{"compound": "r-boron nitride", "space_group": "R3m", "system": "ultrathin sheet, 5-layer slab", "method": "rev-vdW-DF2", "energy of cleavage [J/m2]": 0.39}
{"compound": "Pb3SnSeTe3", "space_group": "P4/mmm", "method": "SevenNet-0 (machine-learned potential)", "V/N [Å3/atom]": 33.5}
{"compound": "AlGa5As6", "space_group": "Cm", "system": "(010) surface, 6.1 Å film", "method": "PBE", "calculated band gap Eg [eV]": 0.38}
{"compound": "NbC (niobium carbide)", "space_group": "F4̄3m", "system": "(110) facet, slab thickness = 6.8 Å", "method": "PBE", "density of electronic states g(E) within roughly 0.2 eV on either side of the Fermi level [states/eV per atom]": 0.328}
{"compound": "Al₂GaPAs₂", "space_group": "Cm", "method": "PBEsol", "V/N [Å3/atom]": 21.9}
{"compound": "NbTaHfC₃", "space_group": "P3m1", "system": "Na_Hf, substituted fraction x = 1/4", "method": "PBE", "density of electronic states g(E) within roughly 0.4 eV on either side of the Fermi level [states/eV per atom]": 0.267}
{"compound": "PtK₂H₄(100) slab", "space_group": "I4/mmm", "system": "slab thickness = 14.2 Å", "method": "PBEsol", "distance between the top and bottom atomic planes of the slab [Å]": 13.54, "shortest interatomic distance [Å]": 1.636}
{"compound": "ordered MoS₁.₅Se₀.₅", "space_group": "C2/m", "system": "ultrathin sheet, 1-layer slab", "lab value": "MoS1.5Se0.5 (alloy, P63/mmc): optical gap 1.79 eV (1 layer, photoluminescence)", "method": "PBE+D3(BJ)", "calculated band gap Eg [eV]": 1.68}